Task: estimate the r²SCAN+D3(BJ) result for alpha-AgF2 (Pbca) (-1% uniaxial strain along [100]).
Answer: density of states within about 0.4 eV of the Fermi energy 0.525 states/eV per atom, strain-induced change in total energy 0.199 meV per atom and σ (uniaxial, tension positive) -0.403 GPa

Task: estimate the PBE result for ZnCd2MgO4 (P3m1).
Answer: hole effective mass (harmonic mean over directions) 0.347 m_e

Task: estimate the LDA result for ReMoTe4 (Cm).
Answer: density of states within about 0.2 eV of the Fermi energy 0.443 states/eV per atom

Q: What does PET-MAD-S 1.6 (machine-learned potential) give for SnInPt (F-43m) (+3.6% uniaxial strain along [001])?
A: The V/N is 22.3 Å³ per atom.

Task: estimate the PBEsol result for PtIrGeSi (P21/m) (-4.5% uniaxial strain along [010], other dimensions held).
Answer: average nearest-neighbour interatomic distance 2.405 Å, shortest Pt–neighbor distance in the first coordination shell 2.420 Å and longest Pt–X distance (X = first-shell neighbor) 2.802 Å

Task: estimate the PW91 result for Ni6CoFe (P4/mmm).
Answer: magnetic moment 1.04 Bohr magnetons per atom

Task: estimate the non-SCC DFTB (tight binding) result for orthorhombic tridymite (silicon(IV) oxide) (C2221) (+1% uniaxial strain along [001]).
Answer: V/N 14.1 Å³ per atom
Experiment gives unstrained SiO2 (C2221) a volume of 15.08 Å³/atom (diffraction).

Task: estimate the LDA result for wurtzite CdTe (P63mc).
Answer: hole effective mass (harmonic mean over directions) 0.143 m_e
As measured, CdTe (F-43m) has a hole mass of 0.72 m_e.

Q: What does PET-OMAD-S (machine-learned potential) give for molybdenum(VI) sulfide (Pm-3m)?
A: The V/N is 24.9 Å³ per atom.

Q: What does SevenNet-l3i5 (machine-learned potential) give for PtPdSi (Pm)?
A: The E_form is -0.67 eV atom⁻¹.

Task: estimate the PET-OMat-S (machine-learned potential) result for LiBiHfTiO6 (F-43m) (at 9 GPa).
Answer: V/N 12.1 Å³ per atom

Q: What does PBE give for ordered HgS0.5Te0.5 (P3m1)?
A: The V/N is 31.9 Å³ per atom.